Computed values

* Au1 Pd2 Pt1 in P4/mmm, No. 123, biaxially strained by +2% in the (001) plane: HSE06 calculated energy band gap 0.00 eV
* Co3 Si1 Ti2 in P6_3/mmc, No. 194: HSE06 calculated energy band gap 0.00 eV
* Cu1 In1 S1 Te1 in R3m, No. 160: rSCAN calculated energy band gap 0.00 eV
* wurtzite ZnSe, +3% axial strain along [11-20] at fixed cross-section: SOGGA11 calculated energy band gap 1.67 eV [experiment: unstrained ZnSe (wurtzite, P63mc): band gap = 2.8 eV (0 K, direct)]
* TiHfIn in P4/nmm, on the lattice of ScHfIn: r²SCAN calculated energy band gap 0.00 eV
* Ba2 Ge1 Sn1 Zn2 in P-6m2, No. 187, uniaxial strain ε = +3% along [0001]: TASK calculated energy band gap 0.00 eV
* alpha-CdP2, biaxially strained by -1% in the (100) plane: GGA-PBEsol calculated energy band gap 1.32 eV [experiment: unstrained CdP2 (phase not stated): band gap = 1.93 eV (approximate)]
* C4H16Cl6N2Pt in Immm: WC calculated energy band gap 2.22 eV
* D022 NbAl3, +1.5% shear, axes [100] and [001]: MGGAC calculated energy band gap 0.00 eV [experiment: unstrained NbAl3 (tI8 (Al3Ti type), I4/mmm): band gap = 0 eV (a metal, no gap)]
* C6H2Ga2Cl2O4 in P-1, No. 2, uniaxial strain ε = +1.6% along [100]: LDA calculated energy band gap 1.20 eV
* C8 Si5 Ti3 in P3m1, No. 156, cell parameters taken from Zr3Si5C8: HSEsol calculated energy band gap 1.53 eV
* Br6 Os1 Tl1 in R-3m, No. 166: r²SCAN calculated energy band gap 0.79 eV
* Ba1 H1 Lu1 Te2 in P4/mmm, No. 123, cell parameters taken from BaLuTe2F: TASK calculated energy band gap 2.07 eV
* Ta4C3P in R-3m: HSE06 calculated energy band gap 0.00 eV
* Ge2Cd2STe3 in P4/mmm: HSE06 calculated energy band gap 0.00 eV
* MgVF6 in C2/m, C2/m order with 56% unlike pairs: HISS calculated energy band gap 3.92 eV
* B4 Cr1 Ti3 in R-3m, No. 166: LDA calculated energy band gap 0.00 eV
* As1 P12 Sb3 in R3m, No. 160: HSE06 calculated energy band gap 0.00 eV
* Ge2 Pd4 Si2 V2 Zr1 in Immm, No. 71: HSE06 calculated energy band gap 0.00 eV
* Cd3 Hg1 S3 Te1 in P3m1, No. 156, cell parameters taken from HgZn3S3Te: HSEsol calculated energy band gap 0.22 eV
* Ge1 Mg1 O3 in P2_1/m, No. 11, uniaxial strain ε = +3% along [010]: SCAN0 calculated energy band gap 5.94 eV [experiment: unstrained Ge1 Mg1 O3 (Pbca): optical gap = 5.68 eV (polycrystal, 295 K, diffuse reflectance)]
* Pb2 S3 in P2_1/c, No. 14, P = 1 GPa: r²SCAN (remark: doubtful: the gap is so narrow that the bands may be crossed or inverted) calculated energy band gap 0.09 eV
* Fe7Ni in Cmmm, +3.6% biaxial strain in the (001) plane: WC calculated energy band gap 0.00 eV
* C6H16Ga2Cl4N2 in P-1: rVV10 calculated energy band gap 4.21 eV